Relaxed structures from a DFT study of vanadium (V, which isn't a vacancy) on Nb's site in LiNbO3 (R3c)

They can include metastable forms and reference structures, such as a clean host or a free molecule. Learned potentials proposed many of the starting structures, and made any amorphous part.

A periodic cell (Li16Nb15O48V), relaxed in DD-RSH-CAM with forces of up to 0.28 eV/Å left:
80
Lattice="-5.1376 -8.8986 0 -10.2753 0 0 -5.1376 -2.9662 -9.2559" pbc="T T T"
Li -5.143 -2.969 -9.16
Nb -18.031 -10.395 -8.523
Nb -12.809 -10.409 -8.527
Nb -15.403 -5.888 -8.527
Nb -10.275 -5.93 -8.548
O -14.486 -10.601 -7.662
O -17.349 -8.859 -7.653
O -12.195 -8.854 -7.659
O -9.286 -7.259 -7.658
O -14.415 -7.247 -7.654
O -11.922 -6.138 -7.665
O -6.791 -6.142 -7.664
O -9.624 -4.414 -7.656
O -11.844 -2.812 -7.665
O -9.352 -10.646 -7.615
O -14.82 -4.385 -7.614
O -6.663 -2.775 -7.616
Li -15.412 -8.902 -6.981
Li -10.26 -8.948 -6.957
Li -12.898 -4.43 -6.96
Li -7.66 -4.414 -6.96
Nb -12.854 -7.423 -6.251
Nb -10.283 -2.953 -6.251
Nb -7.695 -7.409 -6.248
V -5.146 -2.965 -6.149
O -10.866 -10.457 -5.396
O -16.069 -10.335 -5.358
O -13.848 -8.747 -5.356
O -8.719 -8.73 -5.357
O -11.204 -7.657 -5.351
O -13.486 -5.889 -5.358
O -8.326 -5.868 -5.359
O -11.318 -4.271 -5.365
O -6.077 -4.181 -5.403
O -13.91 -3.166 -5.392
O -16.338 -7.613 -5.345
O -8.64 -3.176 -5.346
Li -7.735 -10.382 -4.658
Li -15.401 -5.895 -4.67
Li -10.274 -5.924 -4.662
Li -7.694 -1.503 -4.661
Nb -15.412 -8.894 -3.918
Nb -10.255 -8.876 -3.924
Nb -12.838 -4.475 -3.929
Nb -7.735 -4.442 -3.925
O -11.919 -9.127 -3.071
O -6.698 -5.762 -3.07
O -4.221 -4.666 -3.054
O -12.219 -2.919 -3.069
O -6.787 -9.104 -3.039
O -14.758 -7.379 -3.027
O -9.626 -7.377 -3.029
O -11.853 -5.771 -3.032
O -9.354 -4.651 -3.035
O -7.064 -2.922 -3.043
O -9.285 -1.33 -3.033
O -4.136 -1.324 -3.045
Li -5.136 -2.971 -2.362
Li -12.832 -7.432 -2.311
Li -7.694 -7.405 -2.318
Li -10.29 -2.966 -2.315
Nb -10.276 -5.931 -1.569
Nb -5.143 -5.929 -1.616
Nb -7.706 -1.478 -1.613
Nb -2.572 -1.479 -1.612
O -13.489 -8.851 -0.724
O -8.346 -8.859 -0.711
O -11.283 -7.261 -0.719
O -6.151 -7.252 -0.728
O -13.785 -6.141 -0.699
O -8.632 -6.128 -0.706
O -10.934 -4.402 -0.72
O -5.789 -4.405 -0.734
O -8.712 -2.794 -0.709
O -3.573 -2.81 -0.733
O -11.206 -1.69 -0.714
O -6.066 -1.684 -0.72
Li -10.289 -8.878 -0.009
Li -7.709 -4.452 -0.018
Li -12.835 -4.448 -0.012

A periodic cell (Li16Nb15O48V, charge -1, atomic moments summing to 1 μB), relaxed in DD-RSH-CAM with forces of up to 0.13 eV/Å left:
80
Lattice="-5.1376 -8.8986 0 -10.2753 0 0 -5.1376 -2.9662 -9.2559" pbc="T T T"
Li -5.136 -2.962 -9.156
Nb -18.009 -10.376 -8.542
Nb -12.814 -10.399 -8.523
Nb -15.413 -5.911 -8.544
Nb -10.268 -5.928 -8.534
O -14.49 -10.595 -7.66
O -17.336 -8.846 -7.662
O -12.201 -8.842 -7.656
O -14.418 -7.26 -7.662
O -6.804 -6.155 -7.692
O -11.932 -6.128 -7.667
O -11.847 -2.802 -7.672
O -9.343 -10.605 -7.623
O -9.299 -7.266 -7.648
O -14.826 -4.413 -7.615
O -9.62 -4.411 -7.642
O -6.665 -2.767 -7.618
Li -15.417 -8.898 -6.978
Li -12.897 -4.429 -6.955
Li -10.285 -8.967 -6.917
Li -7.606 -4.425 -6.921
Nb -12.852 -7.41 -6.24
Nb -7.705 -7.411 -6.238
Nb -10.287 -2.952 -6.238
V -5.084 -2.948 -6.239
O -16.082 -10.322 -5.356
O -13.512 -5.875 -5.363
O -8.345 -5.877 -5.368
O -11.325 -4.271 -5.366
O -13.887 -3.172 -5.379
O -10.889 -10.327 -5.33
O -13.849 -8.74 -5.347
O -8.692 -8.727 -5.336
O -16.332 -7.602 -5.342
O -11.217 -7.603 -5.343
O -6.19 -4.204 -5.335
O -8.674 -3.141 -5.314
Li -5.156 -5.856 -4.696
Li -7.656 -1.502 -4.68
Li -7.738 -10.379 -4.65
Li -10.244 -5.932 -4.619
Nb -10.314 -8.966 -3.97
Nb -7.633 -4.427 -3.967
Nb -15.409 -8.891 -3.915
Nb -12.857 -4.458 -3.932
O -9.664 -7.389 -3.056
O -9.341 -4.684 -3.074
O -12.219 -2.912 -3.063
O -11.95 -9.113 -3.027
O -6.79 -9.098 -3.032
O -14.755 -7.38 -3.016
O -11.88 -5.761 -3.04
O -6.694 -5.781 -3.035
O -4.232 -4.656 -3.039
O -7.072 -2.915 -2.993
O -9.298 -1.325 -3.018
O -4.138 -1.323 -3.014
Li -7.739 -7.414 -2.35
Li -12.824 -7.415 -2.302
Li -10.264 -3.014 -2.345
Li -5.138 -2.968 -2.34
Nb -10.24 -5.939 -1.643
Nb -5.151 -5.932 -1.608
Nb -7.71 -1.471 -1.6
Nb -2.571 -1.478 -1.607
O -10.904 -4.404 -0.759
O -8.346 -8.859 -0.701
O -13.505 -8.845 -0.706
O -6.138 -7.257 -0.706
O -11.285 -7.24 -0.734
O -13.781 -6.129 -0.706
O -8.619 -6.148 -0.72
O -5.791 -4.401 -0.722
O -8.712 -2.796 -0.702
O -3.574 -2.808 -0.719
O -11.205 -1.686 -0.713
O -6.069 -1.674 -0.701
Li -10.289 -8.861 -0.017
Li -12.804 -4.453 -0.027
Li -7.719 -4.453 -0.017

A periodic cell (Li16Nb15O48V, charge -2, atomic moments summing to 1.9 μB), relaxed in DD-RSH-CAM with forces of up to 0.14 eV/Å left:
80
Lattice="-5.1376 -8.8986 0 -10.2753 0 0 -5.1376 -2.9662 -9.2559" pbc="T T T"
Li -5.136 -2.96 -9.186
Nb -17.979 -10.374 -8.554
Nb -12.839 -10.386 -8.545
Nb -15.405 -5.925 -8.545
Nb -10.272 -5.93 -8.523
O -14.504 -10.588 -7.669
O -9.315 -10.581 -7.655
O -17.316 -8.84 -7.666
O -12.205 -8.837 -7.673
O -14.417 -7.27 -7.66
O -6.801 -6.154 -7.681
O -11.929 -6.121 -7.653
O -11.818 -2.807 -7.681
O -9.299 -7.274 -7.643
O -14.798 -4.418 -7.643
O -9.601 -4.416 -7.642
O -6.714 -2.779 -7.643
Li -15.412 -8.908 -6.978
Li -10.286 -8.984 -6.926
Li -12.905 -4.38 -6.912
Li -7.618 -4.436 -6.939
V -5.13 -2.951 -6.316
Nb -12.847 -7.41 -6.229
Nb -7.705 -7.418 -6.232
Nb -10.273 -2.965 -6.23
O -8.367 -5.9 -5.357
O -11.265 -4.296 -5.36
O -16.073 -10.33 -5.349
O -10.894 -10.287 -5.325
O -13.847 -8.754 -5.346
O -8.675 -8.748 -5.338
O -16.33 -7.61 -5.334
O -11.208 -7.603 -5.348
O -13.519 -5.913 -5.336
O -6.197 -4.3 -5.303
O -13.733 -3.221 -5.324
O -8.646 -3.137 -5.323
Li -12.788 -10.399 -4.694
Li -5.141 -5.881 -4.675
Li -12.877 -1.521 -4.695
Li -10.269 -5.93 -4.593
Nb -10.314 -8.993 -3.974
Nb -12.905 -4.366 -3.972
Nb -7.592 -4.442 -3.985
Nb -15.411 -8.897 -3.913
O -9.652 -7.392 -3.075
O -11.854 -5.746 -3.073
O -9.344 -4.683 -3.077
O -11.952 -9.113 -3.016
O -6.785 -9.092 -3.022
O -14.752 -7.382 -3.016
O -6.703 -5.801 -3
O -4.236 -4.66 -3.01
O -12.187 -2.9 -3.011
O -7.064 -2.917 -2.995
O -9.3 -1.332 -3.012
O -4.137 -1.34 -3.001
Li -7.764 -7.413 -2.354
Li -10.248 -3.033 -2.366
Li -12.794 -7.372 -2.347
Li -5.14 -2.974 -2.325
Nb -10.268 -5.918 -1.707
Nb -5.147 -5.932 -1.599
Nb -7.705 -1.474 -1.602
Nb -2.566 -1.484 -1.6
O -11.302 -7.241 -0.768
O -10.905 -4.391 -0.756
O -13.505 -8.856 -0.705
O -8.361 -8.854 -0.716
O -6.127 -7.269 -0.701
O -8.636 -6.158 -0.744
O -13.771 -6.122 -0.707
O -5.792 -4.403 -0.707
O -8.708 -2.808 -0.707
O -3.571 -2.812 -0.705
O -11.205 -1.671 -0.693
O -6.064 -1.683 -0.698
Li -10.295 -8.841 -0.038
Li -12.792 -4.457 -0.038
Li -7.729 -4.475 -0.032

A periodic cell (Li16Nb15O48V, charge -3, atomic moments summing to 2.8 μB), relaxed in DD-RSH-CAM with forces of up to 0.24 eV/Å left:
80
Lattice="-5.1376 -8.8986 0 -10.2753 0 0 -5.1376 -2.9662 -9.2559" pbc="T T T"
Li -15.381 -2.984 -9.158
Nb -18.016 -10.464 -8.57
Nb -15.307 -5.944 -8.564
Nb -12.831 -10.39 -8.531
Nb -10.27 -5.937 -8.517
O -17.33 -8.87 -7.659
O -6.775 -6.189 -7.678
O -14.495 -10.594 -7.65
O -9.336 -10.618 -7.599
O -12.179 -8.856 -7.65
O -14.396 -7.308 -7.618
O -9.3 -7.278 -7.637
O -11.92 -6.13 -7.633
O -14.769 -4.444 -7.598
O -9.586 -4.427 -7.625
O -11.808 -2.826 -7.636
O -6.727 -2.79 -7.626
Li -15.428 -8.93 -6.987
Li -10.263 -9.017 -6.899
Li -7.58 -4.473 -6.943
Li -12.912 -4.383 -6.887
Nb -7.653 -7.433 -6.28
V -5.134 -2.981 -6.308
Nb -12.823 -7.426 -6.207
Nb -10.252 -2.985 -6.208
O -8.331 -5.924 -5.363
O -16.05 -10.353 -5.321
O -10.872 -10.296 -5.303
O -13.812 -8.773 -5.318
O -8.657 -8.75 -5.343
O -16.298 -7.643 -5.322
O -11.175 -7.597 -5.345
O -13.492 -5.927 -5.31
O -11.226 -4.317 -5.323
O -6.166 -4.319 -5.321
O -13.694 -3.234 -5.279
O -8.616 -3.149 -5.318
Li -15.4 -5.887 -4.688
Li -12.864 -1.518 -4.711
Li -7.602 -1.512 -4.706
Li -10.23 -5.953 -4.573
Nb -10.265 -8.993 -3.978
Nb -7.58 -4.471 -3.976
Nb -12.882 -4.364 -3.95
Nb -15.388 -8.903 -3.894
O -9.609 -7.389 -3.052
O -9.304 -4.688 -3.061
O -11.91 -9.063 -3.049
O -6.755 -9.105 -2.999
O -14.723 -7.395 -2.994
O -11.825 -5.765 -3.043
O -6.666 -5.831 -3.008
O -4.205 -4.667 -2.988
O -7.011 -2.98 -2.997
O -12.144 -2.922 -2.976
O -9.269 -1.344 -3.004
O -4.108 -1.348 -2.989
Li -12.768 -7.38 -2.32
Li -7.756 -7.413 -2.332
Li -10.198 -3.057 -2.316
Li -5.112 -2.98 -2.305
Nb -10.266 -5.946 -1.689
Nb -7.635 -1.468 -1.663
Nb -5.128 -5.944 -1.58
Nb -2.543 -1.5 -1.575
O -8.35 -8.867 -0.698
O -11.262 -7.261 -0.736
O -6.109 -7.278 -0.681
O -8.612 -6.169 -0.725
O -13.764 -6.105 -0.681
O -10.899 -4.426 -0.738
O -5.792 -4.418 -0.697
O -8.759 -2.843 -0.657
O -3.548 -2.832 -0.692
O -11.205 -1.662 -0.653
O -6.021 -1.698 -0.683
O -13.519 -8.799 -0.635
Li -10.275 -8.859 -0.02
Li -12.755 -4.475 -0.003
Li -7.733 -4.479 -0.044

A periodic cell (Li16Nb15O48V, charge -4, atomic moments summing to 3.7 μB), relaxed in DD-RSH-CAM with forces of up to 0.13 eV/Å left:
80
Lattice="-5.1376 -8.8986 0 -10.2753 0 0 -5.1376 -2.9662 -9.2559" pbc="T T T"
Li -5.125 -2.946 -9.177
Nb -18.042 -10.442 -8.575
Nb -12.828 -10.417 -8.598
Nb -10.285 -5.969 -8.592
Nb -15.332 -5.924 -8.57
O -14.523 -10.571 -7.657
O -17.347 -8.858 -7.669
O -6.801 -6.176 -7.705
O -9.368 -10.596 -7.611
O -12.245 -8.855 -7.623
O -14.445 -7.289 -7.62
O -9.317 -7.274 -7.644
O -11.953 -6.101 -7.63
O -14.774 -4.434 -7.608
O -9.646 -4.416 -7.613
O -11.856 -2.803 -7.637
O -6.744 -2.79 -7.631
Li -15.437 -8.93 -7.012
Li -7.614 -4.479 -6.965
Li -10.311 -9.014 -6.912
Li -12.909 -4.386 -6.92
Nb -12.802 -7.399 -6.278
Nb -7.686 -7.422 -6.286
Nb -10.228 -2.982 -6.278
V -5.156 -2.968 -6.319
O -11.184 -7.584 -5.355
O -8.355 -5.902 -5.387
O -16.067 -10.334 -5.335
O -10.903 -10.279 -5.313
O -13.841 -8.707 -5.287
O -8.673 -8.744 -5.347
O -16.334 -7.611 -5.334
O -13.516 -5.898 -5.316
O -11.25 -4.253 -5.307
O -6.181 -4.31 -5.333
O -13.738 -3.199 -5.289
O -8.62 -3.124 -5.324
Li -17.994 -10.414 -4.744
Li -12.764 -10.363 -4.746
Li -15.421 -5.893 -4.739
Li -10.245 -5.916 -4.582
Nb -10.289 -8.976 -3.984
Nb -15.389 -8.929 -3.963
Nb -12.902 -4.389 -4.024
Nb -7.602 -4.448 -3.981
O -11.938 -9.045 -3.054
O -9.624 -7.374 -3.068
O -11.847 -5.763 -3.051
O -9.331 -4.673 -3.093
O -6.785 -9.087 -3.006
O -14.785 -7.407 -2.967
O -6.709 -5.812 -3.015
O -4.233 -4.641 -2.985
O -7.019 -2.97 -2.993
O -12.2 -2.918 -2.959
O -9.288 -1.351 -3.015
O -4.153 -1.328 -2.988
Li -7.763 -7.408 -2.355
Li -12.801 -7.38 -2.347
Li -10.233 -3.062 -2.344
Li -5.114 -2.972 -2.311
Nb -10.297 -5.938 -1.695
Nb -5.1 -5.928 -1.657
Nb -7.666 -1.457 -1.669
Nb -2.518 -1.485 -1.643
O -10.929 -4.411 -0.761
O -8.371 -8.846 -0.707
O -11.278 -7.26 -0.744
O -13.765 -6.092 -0.692
O -8.651 -6.136 -0.74
O -5.813 -4.384 -0.688
O -8.776 -2.846 -0.672
O -3.577 -2.768 -0.676
O -6.06 -1.657 -0.684
O -11.21 -1.641 -0.658
O -13.55 -8.79 -0.641
O -6.147 -7.208 -0.642
Li -7.734 -4.48 -0.088
Li -10.271 -8.866 -0.042
Li -12.771 -4.441 -0.018

A periodic cell (Li16Nb15O48V, charge +1, atomic moments summing to 0.8 μB), relaxed in DD-RSH-CAM with forces of up to 0.20 eV/Å left:
80
Lattice="-5.1376 -8.8986 0 -10.2753 0 0 -5.1376 -2.9662 -9.2559" pbc="T T T"
Li -12.842 -7.407 -9.241
Nb -17.793 -10.373 -8.686
Nb -12.792 -10.409 -8.516
Nb -15.406 -5.889 -8.514
Nb -10.286 -5.928 -8.545
O -14.47 -10.619 -7.667
O -17.348 -8.886 -7.656
O -12.196 -8.845 -7.654
O -9.277 -7.248 -7.656
O -6.8 -6.163 -7.659
O -11.93 -6.14 -7.658
O -9.629 -4.403 -7.66
O -11.853 -2.807 -7.658
O -9.35 -10.538 -7.563
O -14.411 -7.25 -7.649
O -14.839 -4.373 -7.628
O -6.604 -2.763 -7.616
Li -12.92 -4.422 -6.967
Li -7.676 -4.44 -6.966
Li -15.386 -8.901 -6.931
Li -10.288 -8.869 -6.939
Nb -12.866 -7.418 -6.243
Nb -7.711 -7.406 -6.237
Nb -10.268 -2.963 -6.236
V -5.194 -2.988 -6.127
O -10.9 -10.485 -5.367
O -16.056 -10.334 -5.362
O -8.744 -8.751 -5.374
O -13.86 -8.743 -5.353
O -13.492 -5.874 -5.355
O -11.322 -4.272 -5.361
O -6.094 -4.218 -5.364
O -13.928 -3.154 -5.425
O -11.21 -7.664 -5.345
O -16.349 -7.627 -5.346
O -8.334 -5.873 -5.342
O -8.631 -3.187 -5.33
Li -7.73 -10.377 -4.667
Li -10.295 -5.938 -4.698
Li -15.397 -5.936 -4.643
Li -7.722 -1.49 -4.633
Nb -15.421 -8.898 -3.917
Nb -10.26 -8.877 -3.912
Nb -12.843 -4.483 -3.923
Nb -7.705 -4.442 -3.915
O -11.928 -9.134 -3.06
O -12.228 -2.912 -3.085
O -6.794 -9.112 -3.041
O -14.772 -7.368 -3.038
O -9.623 -7.377 -3.03
O -11.854 -5.775 -3.028
O -6.709 -5.768 -3.041
O -9.371 -4.652 -3.024
O -4.227 -4.669 -3.048
O -7.073 -2.932 -3.017
O -9.28 -1.322 -3.023
O -4.144 -1.327 -3.039
Li -12.85 -7.429 -2.431
Li -7.677 -7.44 -2.311
Li -5.136 -2.968 -2.345
Li -10.301 -2.926 -2.325
Nb -10.209 -5.864 -1.618
Nb -5.132 -5.927 -1.603
Nb -7.716 -1.476 -1.598
Nb -2.583 -1.497 -1.624
O -13.525 -8.85 -0.689
O -8.311 -8.857 -0.709
O -11.246 -7.303 -0.749
O -6.127 -7.263 -0.707
O -13.767 -6.148 -0.701
O -8.621 -6.13 -0.706
O -10.937 -4.435 -0.706
O -5.786 -4.408 -0.721
O -8.72 -2.8 -0.705
O -3.592 -2.807 -0.734
O -11.206 -1.736 -0.735
O -6.073 -1.678 -0.711
Li -2.587 -4.413 -0.006
Li -10.315 -0.083 -0.013
Li -5.042 -0.046 -0.028

A periodic cell (Li16Nb15O48V, charge -4, atomic moments summing to 1.9 μB), relaxed in DD-RSH-CAM with forces of up to 0.12 eV/Å left:
80
Lattice="-5.1376 -8.8986 0 -10.2753 0 0 -5.1376 -2.9662 -9.2559" pbc="T T T"
Li -5.125 -2.946 -9.177
Nb -18.043 -10.443 -8.574
Nb -12.826 -10.417 -8.596
Nb -10.285 -5.971 -8.59
Nb -15.334 -5.922 -8.568
O -14.523 -10.571 -7.658
O -17.346 -8.858 -7.671
O -6.802 -6.176 -7.704
O -9.368 -10.596 -7.611
O -12.245 -8.855 -7.622
O -14.445 -7.29 -7.621
O -9.317 -7.274 -7.643
O -11.953 -6.101 -7.629
O -14.774 -4.433 -7.608
O -9.646 -4.415 -7.614
O -11.855 -2.803 -7.637
O -6.744 -2.791 -7.631
Li -15.437 -8.931 -7.013
Li -7.615 -4.479 -6.966
Li -10.31 -9.014 -6.911
Li -12.909 -4.386 -6.918
Nb -12.803 -7.4 -6.277
Nb -7.686 -7.42 -6.285
Nb -10.228 -2.983 -6.278
V -5.157 -2.969 -6.319
O -11.184 -7.583 -5.355
O -8.355 -5.902 -5.386
O -16.067 -10.334 -5.336
O -10.902 -10.279 -5.313
O -13.84 -8.708 -5.287
O -8.674 -8.745 -5.348
O -16.334 -7.612 -5.334
O -13.516 -5.9 -5.316
O -11.25 -4.254 -5.307
O -6.181 -4.311 -5.333
O -13.737 -3.199 -5.291
O -8.622 -3.124 -5.325
Li -17.994 -10.414 -4.747
Li -12.764 -10.364 -4.745
Li -15.421 -5.893 -4.741
Li -10.245 -5.916 -4.582
Nb -10.29 -8.977 -3.985
Nb -15.388 -8.929 -3.962
Nb -12.902 -4.388 -4.026
Nb -7.601 -4.446 -3.983
O -11.938 -9.046 -3.054
O -9.624 -7.374 -3.069
O -11.848 -5.762 -3.051
O -9.33 -4.673 -3.093
O -6.785 -9.086 -3.005
O -14.786 -7.408 -2.966
O -6.708 -5.81 -3.014
O -4.232 -4.64 -2.985
O -7.02 -2.968 -2.994
O -12.2 -2.918 -2.959
O -9.289 -1.352 -3.014
O -4.152 -1.328 -2.988
Li -7.763 -7.407 -2.355
Li -12.8 -7.381 -2.348
Li -10.234 -3.063 -2.344
Li -5.115 -2.971 -2.312
Nb -10.298 -5.939 -1.694
Nb -5.099 -5.929 -1.658
Nb -7.667 -1.456 -1.668
Nb -2.518 -1.484 -1.642
O -10.928 -4.411 -0.76
O -8.371 -8.844 -0.706
O -11.278 -7.261 -0.745
O -13.763 -6.092 -0.693
O -8.65 -6.136 -0.74
O -5.812 -4.382 -0.688
O -8.777 -2.848 -0.674
O -3.577 -2.768 -0.676
O -6.061 -1.658 -0.684
O -11.209 -1.641 -0.659
O -13.549 -8.79 -0.641
O -6.148 -7.206 -0.64
Li -7.733 -4.48 -0.089
Li -10.27 -8.868 -0.042
Li -12.771 -4.441 -0.018

A periodic cell (Li16Nb15O48V, charge -3, atomic moments summing to 2.8 μB), relaxed in r2SCAN with forces of up to 0.21 eV/Å left:
80
Lattice="-5.1376 -8.8986 0 -10.2753 0 0 -5.1376 -2.9662 -9.2559" pbc="T T T"
Li -15.407 -11.827 -9.253
Li -17.895 -7.448 -9.236
Li -5.107 -2.983 -9.133
Nb -17.976 -10.421 -8.561
Nb -15.357 -5.952 -8.556
Nb -12.83 -10.39 -8.541
Nb -10.259 -5.941 -8.515
O -14.529 -10.572 -7.661
O -12.131 -8.846 -7.657
O -6.81 -6.14 -7.672
O -11.822 -2.874 -7.659
O -9.311 -10.599 -7.612
O -17.286 -8.85 -7.648
O -14.393 -7.338 -7.647
O -9.304 -7.324 -7.632
O -11.942 -6.096 -7.644
O -14.77 -4.448 -7.598
O -9.54 -4.419 -7.639
O -6.728 -2.81 -7.627
Li -15.412 -8.922 -6.967
Li -10.253 -9.027 -6.877
Li -12.919 -4.393 -6.872
Li -7.577 -4.449 -6.896
V -5.127 -2.985 -6.357
Nb -7.659 -7.428 -6.262
Nb -12.824 -7.429 -6.218
Nb -10.254 -2.98 -6.221
O -8.373 -5.901 -5.356
O -16.093 -10.334 -5.342
O -10.901 -10.303 -5.306
O -13.798 -8.812 -5.326
O -8.645 -8.777 -5.326
O -16.268 -7.597 -5.333
O -11.152 -7.584 -5.344
O -13.527 -5.924 -5.322
O -11.22 -4.355 -5.345
O -6.153 -4.288 -5.278
O -13.684 -3.212 -5.296
O -8.603 -3.119 -5.314
Li -5.126 -5.87 -4.658
Li -12.863 -1.525 -4.687
Li -7.613 -1.514 -4.683
Li -10.239 -5.952 -4.547
Nb -10.269 -9.017 -3.999
Nb -7.584 -4.485 -3.991
Nb -12.881 -4.354 -3.97
Nb -15.392 -8.905 -3.903
O -9.595 -7.395 -3.052
O -11.836 -5.797 -3.05
O -9.338 -4.653 -3.055
O -11.953 -9.089 -3.003
O -6.788 -9.072 -3.014
O -14.682 -7.395 -3.002
O -6.676 -5.872 -3.007
O -4.229 -4.648 -2.992
O -12.106 -2.904 -2.983
O -7.018 -2.939 -2.967
O -9.297 -1.381 -3.008
O -4.117 -1.394 -2.998
Li -12.766 -7.383 -2.309
Li -7.761 -7.415 -2.306
Li -10.208 -3.05 -2.291
Li -5.12 -2.988 -2.287
Nb -10.264 -5.947 -1.708
Nb -5.132 -5.947 -1.596
Nb -7.652 -1.476 -1.644
Nb -2.542 -1.501 -1.587
O -13.532 -8.865 -0.687
O -8.384 -8.862 -0.71
O -11.26 -7.293 -0.736
O -6.089 -7.323 -0.693
O -13.734 -6.113 -0.689
O -8.587 -6.137 -0.74
O -10.922 -4.404 -0.734
O -5.811 -4.406 -0.7
O -3.542 -2.865 -0.697
O -8.694 -2.826 -0.69
O -6.006 -1.673 -0.689
O -11.166 -1.631 -0.668
Li -7.717 -4.479 -0.027

A periodic cell (Li16Nb15O48V, charge +1, atomic moments summing to 0.8 μB), relaxed in r2SCAN with forces of up to 0.33 eV/Å left:
80
Lattice="-5.1376 -8.8986 0 -10.2753 0 0 -5.1376 -2.9662 -9.2559" pbc="T T T"
Li -12.842 -7.409 -9.22
Li -7.727 -7.382 -9.236
Li -15.451 -3.049 -9.242
Nb -17.818 -10.382 -8.671
Nb -12.788 -10.405 -8.519
Nb -15.401 -5.886 -8.52
Nb -10.288 -5.931 -8.545
O -14.498 -10.588 -7.676
O -17.313 -8.872 -7.659
O -12.157 -8.835 -7.664
O -14.424 -7.292 -7.661
O -9.288 -7.286 -7.664
O -11.959 -6.111 -7.667
O -6.825 -6.133 -7.666
O -9.589 -4.39 -7.67
O -11.864 -2.85 -7.658
O -9.367 -10.523 -7.559
O -14.8 -4.364 -7.633
O -6.615 -2.799 -7.62
Li -15.39 -8.903 -6.909
Li -10.285 -8.874 -6.919
Li -12.919 -4.422 -6.939
Li -7.675 -4.438 -6.945
Nb -12.865 -7.419 -6.251
Nb -7.716 -7.408 -6.242
Nb -10.274 -2.964 -6.239
V -5.187 -2.982 -6.14
O -10.936 -10.47 -5.363
O -16.094 -10.323 -5.367
O -13.85 -8.78 -5.361
O -8.731 -8.794 -5.384
O -16.321 -7.599 -5.354
O -11.182 -7.64 -5.356
O -13.529 -5.867 -5.361
O -11.309 -4.312 -5.366
O -6.085 -4.256 -5.367
O -13.891 -3.13 -5.422
O -8.372 -5.862 -5.35
O -8.603 -3.158 -5.341
Li -10.294 -5.941 -4.676
Li -7.728 -10.381 -4.643
Li -15.397 -5.936 -4.621
Li -7.722 -1.489 -4.611
Nb -15.423 -8.9 -3.921
Nb -10.259 -8.878 -3.926
Nb -12.839 -4.481 -3.928
Nb -7.704 -4.441 -3.923
O -11.955 -9.106 -3.064
O -4.254 -4.641 -3.055
O -12.19 -2.902 -3.088
O -6.824 -9.083 -3.048
O -14.736 -7.356 -3.047
O -9.588 -7.367 -3.036
O -11.863 -5.816 -3.034
O -6.718 -5.805 -3.049
O -9.396 -4.622 -3.035
O -7.035 -2.918 -3.026
O -9.289 -1.359 -3.034
O -4.154 -1.363 -3.046
Li -12.853 -7.43 -2.405
Li -7.679 -7.438 -2.289
Li -5.136 -2.968 -2.322
Li -10.301 -2.925 -2.303
Nb -10.21 -5.856 -1.622
Nb -5.133 -5.927 -1.602
Nb -7.721 -1.477 -1.598
Nb -2.581 -1.498 -1.627
O -11.235 -7.331 -0.753
O -13.563 -8.844 -0.697
O -8.35 -8.843 -0.717
O -6.114 -7.303 -0.716
O -13.74 -6.12 -0.709
O -8.593 -6.106 -0.712
O -10.978 -4.421 -0.71
O -5.825 -4.395 -0.729
O -8.709 -2.84 -0.714
O -3.582 -2.845 -0.74
O -11.179 -1.707 -0.741
O -6.043 -1.651 -0.719
Li -5.047 -0.042 -0.003

A periodic cell (Li16Nb15O48V, charge -1, atomic moments summing to 0.9 μB), relaxed in r2SCAN with forces of up to 0.24 eV/Å left:
80
Lattice="-5.1376 -8.8986 0 -10.2753 0 0 -5.1376 -2.9662 -9.2559" pbc="T T T"
Li -17.976 -7.426 -9.252
Li -12.869 -7.446 -9.251
Li -5.139 -2.965 -9.131
Nb -17.994 -10.387 -8.545
Nb -12.833 -10.406 -8.546
Nb -15.407 -5.901 -8.525
Nb -10.278 -5.931 -8.541
O -14.526 -10.57 -7.672
O -17.292 -8.841 -7.671
O -12.16 -8.848 -7.678
O -14.418 -7.292 -7.666
O -9.292 -7.308 -7.67
O -11.949 -6.099 -7.654
O -6.82 -6.116 -7.667
O -9.569 -4.409 -7.659
O -11.833 -2.858 -7.691
O -9.335 -10.614 -7.605
O -14.792 -4.375 -7.62
O -6.697 -2.82 -7.619
Li -15.41 -8.905 -6.958
Li -10.264 -8.955 -6.933
Li -12.916 -4.385 -6.906
Li -7.645 -4.422 -6.902
Nb -12.851 -7.432 -6.242
Nb -7.706 -7.423 -6.246
Nb -10.28 -2.963 -6.24
V -5.186 -2.926 -6.24
O -10.901 -10.425 -5.38
O -16.116 -10.33 -5.355
O -13.836 -8.804 -5.366
O -8.699 -8.797 -5.37
O -16.307 -7.597 -5.353
O -11.163 -7.642 -5.366
O -8.395 -5.897 -5.356
O -11.28 -4.328 -5.374
O -13.531 -5.928 -5.327
O -6.139 -4.293 -5.341
O -13.808 -3.234 -5.344
O -8.62 -3.14 -5.342
Li -5.144 -5.885 -4.652
Li -2.625 -1.535 -4.675
Li -10.289 -5.91 -4.599
Li -7.694 -1.509 -4.627
Nb -12.889 -4.399 -3.967
Nb -7.626 -4.448 -3.974
Nb -15.417 -8.899 -3.919
Nb -10.257 -8.901 -3.926
O -11.947 -9.097 -3.069
O -11.839 -5.788 -3.068
O -9.342 -4.653 -3.06
O -12.156 -2.892 -3.05
O -6.812 -9.063 -3.03
O -14.716 -7.381 -3.026
O -9.583 -7.392 -3.041
O -6.698 -5.836 -3.034
O -4.239 -4.647 -3.002
O -7.022 -2.905 -3.03
O -9.289 -1.37 -3.038
O -4.14 -1.377 -3.046
Li -12.812 -7.388 -2.315
Li -7.715 -7.403 -2.278
Li -10.259 -2.997 -2.326
Li -5.135 -2.971 -2.32
Nb -10.289 -5.89 -1.635
Nb -5.149 -5.937 -1.604
Nb -7.709 -1.486 -1.611
Nb -2.56 -1.496 -1.611
O -11.272 -7.281 -0.76
O -8.389 -8.859 -0.718
O -13.528 -8.849 -0.721
O -6.126 -7.316 -0.714
O -13.754 -6.125 -0.701
O -8.614 -6.13 -0.732
O -10.96 -4.373 -0.728
O -5.833 -4.404 -0.714
O -3.558 -2.851 -0.732
O -8.694 -2.836 -0.71
O -11.167 -1.657 -0.711
O -6.03 -1.665 -0.725
Li -10.291 -8.867 -0.004
